First-principles data

| Compound | Space group | System | Functional | Remark | Result | experimental value |
|---|---|---|---|---|---|---|
| BaGa₂Se₂Te₂ | Cccm, #66 | - | PBEsol | doubtful | direction-averaged optical dielectric constant 7.708; κl,avg (300 K) 1.319 W/(m K); isotopically pure lattice thermal conductivity κ_pure at room temperature, averaged over x, y and z 1.333 W/(m K); n∞ (orientational average) 2.776 | - |
| Ta2Ni | Fmmm | - | HSEsol | - | calculated Eg 0.00 eV | Ta2Ni (C16, I4/mcm): band gap 0 eV (a metal, no gap) |
| HfZrTiSe₆ | P312, #149 | at 1.5 gigapascals | vdW-DF-cx | - | volume 22.4 Å^3/atom | - |
| LaInTe | P4/nmm, #129 | - | PBEsol | - | volume 29.5 Å^3/atom | - |
| PbCl2 | P21/m | +1.5% biaxial strain in the (100) plane | PBEsol | - | volume 29.2 Å^3/atom | unstrained PbCl2 (Pnma): volume 25.91 Å³/atom (diffraction) |
| Sc₃Pd₂Cu | P4/mmm, #123 | - | MACE-MPA-0 (machine-learned potential) | - | softest optical mode frequency at q = 0 (negative if unstable) 74.49 cm⁻¹ | - |
| HgIn₂Te₂Se₂ | P2, #3 | - | mBEEF | - | directional harmonic mean hole mass ⟨1/mh*⟩⁻¹ 0.299 m₀; excess enthalpy over a mechanical mixture of P-42m HgIn₂Se₄ and P-42m HgIn₂Te₄ 5.886 meV atom⁻¹ | - |
| Sr₃Ca₃SnS₈ | R-3m, #166 | - | PBEsol | - | volume 25.5 Å^3/atom | - |
| MgHf2B6 | P6/mmm | - | HSE06 | - | compression modulus 224 GPa | - |
| In₂PSb | Cm, #8 | - | PBEsol | - | formation energy from the elements -0.11 eV per atom | - |
| Ti₂VW | Fm-3m, #225 | - | r2SCAN | - | magnetization M 0.76 Bohr magnetons per atom | - |
| Mg3Sn2Te5 | C2/m | - | r2SCAN | - | mean distance d_avg of the 6 nearest atoms from the Mg site 3.036 Å | - |
| Mg2Cd2ZnSe5 | I-4m2 | - | r2SCAN | - | effective mass of electrons 0.16 m₀ | - |
| Cd₂Hg₄STe₅ | P3m1, #156 | - | Stillinger-Weber (force field) | - | softest optical mode frequency at q = 0 (negative if unstable) 20.64 cm⁻¹ | - |
| Au7Si | Fm-3m | - | MACE-MPA-0 (machine-learned potential) | without LO-TO splitting | highest phonon wavenumber at q = 0 (without LO–TO splitting) 139 cm⁻¹ | - |
| V2MoCu | P4/mmm | - | r2SCAN | - | density 8.092 g/cc; mean nearest-neighbour (NN) spacing 2.598 Å; lattice constant a 4.095 Å; unit cell dimension c 3.199 Å; mean distance d_avg of the 8 nearest atoms from the Cu site 2.598 Å | - |